DFT (PBE) run on ordered InSb0.25As0.75 [P-43m, No. 215] finished: atomic volume = 31.7 A^3/atom
DFT (PBEsol) run on BiFeO3 [R3m, No. 160] finished: atomic volume = 11.7 A^3/atom [experiment: BiFeO3 (R3c): volume = 12.46 Å³/atom (298 K, diffraction)]
Tersoff (force field) run on R8 Ge, +0.8% biaxial strain in the (0001) plane finished: atomic volume = 22.3 A^3/atom [experiment: unstrained Ge (Fd-3m): volume = 22.64 Å³/atom (298 K, diffraction)]
DFT (PBE) run on ordered Al0.4Ga0.6As [R3m, No. 160] finished: atomic volume = 23.7 A^3/atom
DFT (PBEsol) run on SrBaHfTiO6 [P4/mmm, No. 123] finished: atomic volume = 13.1 A^3/atom
DFT (r2SCAN) run on CdHgSeTe [R3m], at 3 GPa finished: atomic volume = 30.3 A^3/atom
DFT (LDA) run on HfZr2O6 [P-3m1, No. 164] finished: atomic volume = 10.5 A^3/atom
DFT (LDA) run on Y4As2Se3 [P-6m2, No. 187] finished: atomic volume = 26.0 A^3/atom
optB86b-vdW run on fluorite-type Al2Cu finished: atomic volume = 15.9 A^3/atom [experiment: Al2Cu (I4/mcm): volume = 14.96 Å³/atom (diffraction)]
Stillinger-Weber (force field) run on Zn4TeSSe2 [P3m1, No. 156], +2% biaxial strain in the (0001) plane finished: atomic volume = 24.2 A^3/atom
DFT (PBE) run on ZrNb3Si4 [Pm, No. 6] finished: atomic volume = 16.0 A^3/atom
DFT (PBEsol) run on ordered GaP0.25As0.75 [Pmm2, No. 25] finished: atomic volume = 22.0 A^3/atom
DFT (r2SCAN) run on AlGaO3 [Pnma, No. 62] finished: atomic volume = 9.3 A^3/atom
DFT (PBEsol) run on ordered CdS0.5Se0.5 [R-3m, No. 166], at 0.5 GPa finished: atomic volume = 20.7 A^3/atom
PET-OMat-S (machine-learned potential) run on Co9Cu5 [P3m1, No. 156], -0.8% biaxial strain in the (0001) plane finished: atomic volume = 11.1 A^3/atom
DFT (PBE) run on Au3AgSn4 [R3], +0.5% biaxial strain in the (0001) plane finished: atomic volume = 23.0 A^3/atom
GFN1-xTB (tight binding) run on ordered W0.5Mo0.5S2 [P-6m2, No. 187], +2% biaxial strain in the (0001) plane (remark: doubtful: it relaxed to a cell whose proportions differ from the given one's by over 8%) finished: atomic volume = 17.9 A^3/atom
DFT (PBE) run on Hf3Ti3AuAl2 [Amm2, No. 38] finished: atomic volume = 19.1 A^3/atom
MACE-MPA-0 (machine-learned potential) run on Co2AuCu3Sn6 [P312, No. 149], +3.6% uniaxial strain along [11-20] finished: atomic volume = 19.4 A^3/atom
DFT (PBE) run on Co [Fm-3m], spins alternating (111) planes finished: atomic volume = 10.3 A^3/atom [experiment: Co (Fm-3m): volume = 11.17 Å³/atom (diffraction)]
MACE-MPA-0 (machine-learned potential) run on WCr3O8 [Pm, No. 6] finished: atomic volume = 11.5 A^3/atom
DFT (LDA) run on VCr2Sn [Fm-3m, No. 225] (remark: doubtful) finished: atomic volume = 13.7 A^3/atom
RPBE run on Sb2O3 [P-3m1, No. 164] finished: atomic volume = 14.9 A^3/atom [experiment: Sb2O3 (Fd-3m): volume = 17.10 Å³/atom (diffraction)]
DFT (PBEsol) run on ordered Si0.5Ge2.5N4 [Pm, No. 6] finished: atomic volume = 12.0 A^3/atom